Crystal & Symmetry & Case & measured & Method & Remark & Result \\
\hline
trigonal Li₂MnN₂ & P3̄m1 & O atom occupying a N lattice site, site fraction 1/18 & - & PBEsol & - & a 2.981 Å; unit-cell parameter c 5.322 Å; mean dopant–neighbour distance over the 6 closest atoms 2.002 Å; relative variation of the volume per atom -0.294 % \\
rhombohedral NaNbO₃ & R3c & (112̄0) facet, 5.4 Å thick & - & PBE & - & electron affinity χ 2.2 eV \\
rhombohedral PbCdTe₂ & R3̄m & neutral interstitial Pb, 28-atom supercell & - & optB86b-vdW & doubtful & density of electronic states g(E) within roughly 0.4 eV on either side of the Fermi level 0.235 states/eV per atom \\
zinc-blende CdSe & F4̄3m & (110) facet, 8.8 Å thick & - & Stillinger-Weber (force field) & - & specific surface energy 0.8 J m-2 \\
monoclinic KAg₃Se₂ & C2/m & (110) facet, 12.7 Å thick & - & PBE+D3(BJ) & - & IP 4.8 eV \\
monoclinic ZrSnS₄ & C2/m & sheet, 1 layer thick & - & PBE+D3(BJ) & - & electron affinity χ 6.2 eV \\
zinc-blende ZnTe & - & (110) facet, 10.9 Å thick & ionisation energy = 5.75 eV ((110) face) & PBEsol & - & IP 5.2 eV \\
trigonal TiTaAlC & P3̄m1 & Si atom occupying an Al lattice site, site fraction 1/8 & - & PBE & - & density of electronic states g(E) within roughly 0.4 eV on either side of the Fermi level 0.327 states/eV per atom \\
rhombohedral Zn₂SSe & R3m & (112̄0) facet, 5.8 Å thick & - & HSEsol & - & computed band-gap energy 3.0 eV \\
orthorhombic Ta₂NbN₃ & Imm2 & (010) facet, 13.5 Å thick & - & r²SCAN & - & workfunction 4.5 eV \\
trigonal In₂NP & P3m1 & neutral Li interstitial defect, supercell size: 36 atoms, reference: pure elements & - & LDA & doubtful: it includes the strain energy of another functional's geometry & ΔE_f -0.9 eV \\
orthorhombic MgSiN₂ & - & (100) facet, 10.6 Å thick & - & PBE & doubtful: it includes the strain energy of another functional's geometry & specific surface energy 2.0 J m-2 \\
tetragonal Sr₂HfRuO₆ & I4/m & - & - & PBE & - & a 5.685 Å; unit-cell parameter c 8.147 Å; density 6.946 g/cc; average nearest-neighbour interatomic distance 2.136 Å; smallest interatomic separation 1.999 Å \\
monoclinic Sn₄Se₅S₃ & Cm & sheet, 1 layer thick & - & SCAN & doubtful: it includes the strain energy of another functional's geometry & heat of formation -0.4 eV atom⁻¹ \\
orthorhombic WMo & Cmmm & (100) facet, 6.3 Å thick & - & LDA & - & workfunction 3.8 eV \\
WMoS4 & Pm & - & WMoS4 (alloy, P63/mmc): band gap = 1.4 eV (photoluminescence at ambient conditions) & HSE06@PBE & - & computed band-gap energy 1.3 eV \\
Bh CoPt & - & (112̄0) facet, 5.4 Å thick & - & PBEsol & - & specific surface energy 2.4 J m-2 \\
trigonal GeSi₃ & P3m1 & (112̄0) facet, 15.6 Å film with H-terminated surfaces & - & PBEsol & - & IP 4.4 eV \\
TiTaSiGe & Pmn21 & (100) surface, 5.2 Å film & - & PBE & - & density of electronic states g(E) within roughly 0.2 eV on either side of the Fermi level 0.902 states/eV per atom \\
orthorhombic WMn₂B₄ & Immm & (010) facet, 6.2 Å thick & - & r²SCAN & - & density of electronic states g(E) within roughly 0.2 eV on either side of the Fermi level 0.312 states/eV per atom; spin polarization around the Fermi energy 26.00 %; maximum spin magnetic moment on a single atom 3.176 μB \\
monoclinic Bi₃SbTe₆ & Pm & sheet, 1 layer thick & - & HSE06 & - & IP 5.6 eV \\
triclinic Sb₈SeSTe₁₀ & P1̄ & - & - & PBE+D3(BJ) & - & E_mix (ref. Sb₄SeTe₅ and Sb₄STe₅, both C2/m) 0.623 meV/atom \\
orthorhombic NiIn₄ & Ccce & - & - & PET-OMat-S (machine-learned potential) & - & heat of formation 0.0 eV atom⁻¹ \\
zinc-blende InP & F4̄3m & (110) facet, 16.9 Å thick & ionisation energy = 5.69 eV ((110) face, photoelectric threshold) & PBE0@PBE & - & IP 5.9 eV \\
tetragonal In₄GaSb₅ & I4̄m2 & - & - & MACE-MPA-0 (machine-learned potential) & without LO-TO splitting & ω_max(Γ) 186 1/cm \\
MnS2 & P-1 & sheet, 2 layers & - & LDA+U & - & computed direct gap E_g,dir 0.556 eV \\
orthorhombic Zn₃S₂Se & Imm2 & (010) facet, 17.3 Å thick & - & GLLB-SC & - & computed band-gap energy 3.3 eV \\
monoclinic MgZn₃O₄ & Pm & - & - & r²SCAN & - & mean separation ⟨d⟩ between zinc and its 4 closest neighbors 1.979 Å \\
orthorhombic NiCu₃ & Pmmm & (110) facet, 4.1 Å thick & - & PBE & - & specific surface energy 1.5 J m-2 \\
monoclinic SnPbGeSiO₈ & P2 & - & - & LAK & doubtful & directionally averaged hole effective mass (harmonic mean) 2.563 m_e \\
hexagonal CaCoAuAl₉ & P6̄m2 & - & - & PBE & - & density of electronic states g(E) within roughly 0.4 eV on either side of the Fermi level 0.337 states/eV per atom \\
CrAlB3 & Cm & (010) surface, 4.4 Å film & - & PBEsol & doubtful & density of electronic states g(E) within roughly 0.2 eV on either side of the Fermi level 0.523 states/eV per atom \\